First-principles data

BiLiH6 (P312)
functional: HSE
shear modulus (Hill average): 11.72 GPa
Young's modulus (Hill average): 28.69 GPa
elastic constant C11: 31.06 GPa
elastic constant C12: 10.20 GPa
elastic constant C13: 9.24 GPa
elastic constant C33: 36.77 GPa

MoTe2 (P-6m2)
functional: HSE
remark: doubtful: it includes the strain energy of another functional's geometry
energy of formation: -0.33 eV/atom
measured: MoTe2 (P21/m): formation enthalpy = -84 kJ/mol, or -0.2902 eV/atom (powder, 298.15 K, quoted from O'Hare and Hope)

RhMo2 (Fd-3m)
functional: PBEsol+SOC
density of states within about 0.2 eV of the Fermi level: 0.676 states/eV per atom

InCuMg (F-43m)
functional: optPBE-vdW
lowest optical phonon at the zone centre (negative if imaginary): 144.6 cm⁻¹

ZnHg3La4 (P4/mmm), at 8 GPa
functional: HISS
calculated band gap: 0.00 eV

Ga3ZnLa (I4mm)
functional: GGA-PBEsol
bulk modulus: 79 GPa

NbNi2Cu (P4/mmm), on the lattice of NbIr2Cu
functional: MGGAC
density of states within about 0.2 eV of the Fermi level: 1.144 states/eV per atom
mean Fermi velocity: 1.909 10⁵ m/s
spin polarisation near the Fermi level: 76.56 %
largest spin moment on one atom: 0.611 μB

InRbGeBr6 (P312)
functional: HSE
calculated smallest direct gap: 3.335 eV

rock-salt BaO, at 4 GPa
functional: GGA-PBEsol
static permittivity: 65.3
measured: BaO (Fm-3m) at ambient pressure: static permittivity = 32.8

CdP2 (I4122)
functional: PET-MAD-S 1.6 (machine-learned potential)
energy of formation: -0.17 eV/atom

Ga2Pd2LuBa (P-3m1)
functional: optB88-vdW
density of states within about 0.2 eV of the Fermi level: 0.702 states/eV per atom

CuCs (Pm-3m), on the lattice of CsAu
functional: AK13
calculated band gap: 1.31 eV

PdPtSb2 (P-3m1)
functional: GGA-PBEsol
resistivity times mean free path, ρλ (along c): 11.45 10⁻¹⁶ Ω m²

AlCoTi (I4mm), -1.5% uniaxial strain along [001]
functional: GGA-PBEsol
resistivity times mean free path, ρλ (in the basal plane): 11.42 10⁻¹⁶ Ω m²
resistivity times mean free path, ρλ (along c): 13.13 10⁻¹⁶ Ω m²
energy relative to the unstrained cell: 1.149 meV/atom
uniaxial stress, positive in tension: -1.520 GPa

SbAsV2O8 (P2)
functional: PET-MAD-S 1.6 (machine-learned potential)
remark: without LO-TO splitting
top optical phonon: 912 cm-1

SnNi2Zr2 (Cmmm)
functional: GGA-PBEsol
remark: without LO-TO splitting
top optical phonon: 258 cm-1

tetragonal TiPbO3, +1.5% shear strain between [001] and [100]
functional: GGA-PBEsol
remark: doubtful: two programs disagree under PBEsol
static permittivity: 61.3
measured: unstrained TiPbO3 (P4mm): static permittivity = 200 (ceramic, approximate)

kesterite Cu2ZnSnSe4 (I-4), at 1.5 GPa
functional: r²SCAN
volume: 22.6 Å³/atom
measured: Cu2ZnSnSe4 (I-42m) at ambient pressure: volume = 22.93 Å³/atom (diffraction)

PbGa2HgCl4 (C2/m)
functional: PET-OMAD-S (machine-learned potential)
remark: without LO-TO splitting
top optical phonon: 207 cm-1

Pt2NbMn (P4/mmm)
functional: GGA-PBEsol
energy of formation: -0.54 eV/atom

NaTe (R3m)
functional: PBEsol+D3+SOC
calculated band gap: 0.00 eV

Pd2Ba2TeSe (C2/m)
functional: SevenNet-0 (machine-learned potential)
volume: 28.6 Å³/atom

MgCa2Se3 (P-3m1)
functional: PET-OMAD-S (machine-learned potential)
shear modulus (Hill average): 33.55 GPa
Young's modulus (Hill average): 83.22 GPa
elastic constant C11: 95.01 GPa
elastic constant C12: 30.17 GPa
elastic constant C13: 34.17 GPa
elastic constant C33: 93.68 GPa

B2NP (P3m1), +1% biaxial strain in the (10-10) plane
functional: rSCAN
calculated smallest direct gap: 0.964 eV

SrO2 (C2/c), at 2.5 GPa
functional: PET-OMAD-S (machine-learned potential)
mean lattice thermal conductivity at 300 K: 5.330 W/(m K)
mean lattice thermal conductivity at 300 K with a single isotope of each element: 5.341 W/(m K)

wurtzite ZnTe (P63mc)
functional: DFT-LDA
energy relative to the zinc blende structure: 6.89 meV/atom

AlScBa (P4/nmm)
functional: GGA-PBEsol
energy of formation: -0.14 eV/atom

SnPb2SrO (P4/mmm), on the lattice of Ba2SrSnO
functional: HSE
remark: doubtful
density of states within about 0.2 eV of the Fermi level: 0.223 states/eV per atom

PNO (Cc), +1% biaxial strain in the (001) plane
functional: vdW-DF3-opt2
volume: 12.6 Å³/atom

SnNa2GeCl6 (R3), -0.5% uniaxial strain along [1-100]
functional: PET-OMat-S (machine-learned potential)
volume: 31.3 Å³/atom

AlCu2Ba (R-3m)
functional: HSE
remark: without LO-TO splitting
top optical phonon: 294 cm-1

Pd2PtHf (I4/mmm)
functional: HISS
density of states within about 0.2 eV of the Fermi level: 0.275 states/eV per atom
mean Fermi velocity: 7.053 10⁵ m/s